DFT results

Task: estimate the r2SCAN+D3(BJ)-ATM result for Ba3Sc2Cu2O5S2 (space group I4/mmm) (-2.25% uniaxial strain along [001], other dimensions held).
Answer: minimum optical phonon frequency ω_min at the Γ point (imaginary modes negative) 48.65 cm^-1, orientationally averaged electronic relative permittivity ε_r,∞ 5.411 and static refractive index n(0) averaged over directions 2.326

Task: estimate the DFT (PBEsol) result for NiCu3 (space group Pm-3m).
Answer: volume per atom 11.0 Å³/atom

Task: estimate the DFT (r2SCAN) result for GaAsSe4 (space group P-42c) (remark: doubtful: it includes the strain energy of another functional's geometry).
Answer: E_f -0.29 eV/atom

Q: What does DFT (r2SCAN) give for SnSi2 (space group P2/m) (remark: without LO-TO splitting)?
A: The highest-frequency Γ mode without LO–TO splitting is 458 cm^-1.

Task: estimate the M08-SO result for Cd3BeS2Te2 (space group R3m).
Answer: computed direct gap E_g,dir 2.391 eV

Q: What does DFT (r2SCAN) give for Cs2Mg2PAs (space group P4mm) (remark: without LO-TO splitting)?
A: The highest-frequency Γ mode without LO–TO splitting is 315 cm^-1.

Task: estimate the DFT (PBEsol) result for ZrNbCr4 (space group F-43m).
Answer: volume per atom 14.0 Å³/atom

Q: What does hybrid DFT (HSE06) give for Ba2RuN2 (space group I4/mmm)?
A: The computed band gap is 0.32 eV.

Task: estimate the r2SCAN+D3(BJ) result for LaCuO3 (space group R-3c).
Answer: volume per atom 11.3 Å³/atom
In experiments on it, the volume is 11.54 Å³/atom (diffraction).

Task: estimate the DFT (LDA) result for TiMo2AlC2 MAX phase (remark: doubtful: it includes the strain energy of another functional's geometry).
Answer: E_f -0.54 eV/atom

Task: estimate the MS1 result for CuIr3 (space group Cmmm) (remark: doubtful: it includes the strain energy of another functional's geometry).
Answer: E_f 0.17 eV/atom

Task: estimate the PET-OMat-S (machine-learned potential) result for K2BeGeCl6 (space group R3).
Answer: elastic stiffness constant C44 3.86 GPa, ν (Hill average) 0.322, aggregate compressional wave velocity V_P 2.592 km/s, speed of sound (shear waves, polycrystal) 1.329 km/s and Debye temperature Θ_D from the average sound velocity 137.8 K